First-principles data

[r2SCAN] In5Ga3As4Sb4 (space group P1), neutral As vacancy (site 3 of 4), relative to the pure elements, supercell of 32 atoms: defect formation energy = 2.2 eV
[r2SCAN+rVV10] Cs2MnSe2 (space group Ibam), neutral Mn vacancy, 30-atom cell, from the pure elements (remark: not the ground state; doubtful: it includes the strain energy of another functional's geometry): defect formation energy = 2.8 eV
[r2SCAN] Y6Bi2SbO6 (space group Fmmm): formation energy = -3.0 eV atom⁻¹
[r2SCAN+rVV10] intermetallic Ta2Nb7 (space group C2/m), Hf substitutional on Nb (site 1 of 4), 1 out of 28: electronic density of states near the Fermi level (within about 0.4 eV) = 1.319 states/eV per atom
[r2SCAN] (3 1 1) Cu3Au-type TiPt3 surface, thickness t = 4.7 Å: avg. NN distance rNN = 2.515 Å, vertical distance between the film's topmost and bottommost nuclei = 3.128 Å, shortest interatomic distance d_min = 2.386 Å
[HSE06] (1 1 0) intermetallic Ag4Al surface (space group I4/m), thickness t = 9.0 Å (remark: doubtful: it includes the strain energy of another functional's geometry): surface energy σ = 1.0 J/m^2
[mBEEF] Zr2SSe3 (space group Pmn21) (remark: doubtful): conduction-band effective mass = 0.67 m₀
[PBEsol] intermetallic Ru6IrAg (space group P4/mmm), Pd substitutional on Ag, 1 out of 4: electronic density of states near the Fermi level (within about 0.4 eV) = 1.132 states/eV per atom
[PBEsol] Rb2CuTaS4 (rubidium copper tantalum sulfide) (space group Fddd), (1 0 0) facet, thickness t = 4.1 Å: surface energy σ = 1.1 J/m^2
[HSEsol+SOC] BiGaTeO6 (space group P312), (11-20) surface, 10.4 Å film: theoretical min. direct gap = 3.432 eV [expt.: bulk BiGaTeO6 (P312): band gap 3.49 eV (298 K, UV-vis diffuse reflectance)]
[LDA] (0 1 0) intermetallic Pt6Cu5Al surface (space group Cmmm), thickness t = 17.6 Å: work function Φ = 5.4 eV
[optB88-vdW] intermetallic CoPtNi2 (space group I4/mmm): electronic density of states near the Fermi level (within about 0.4 eV) = 1.392 states/eV per atom, spin polarization near the Fermi level = -54.81 %, largest on-site spin moment = 1.739 μ_B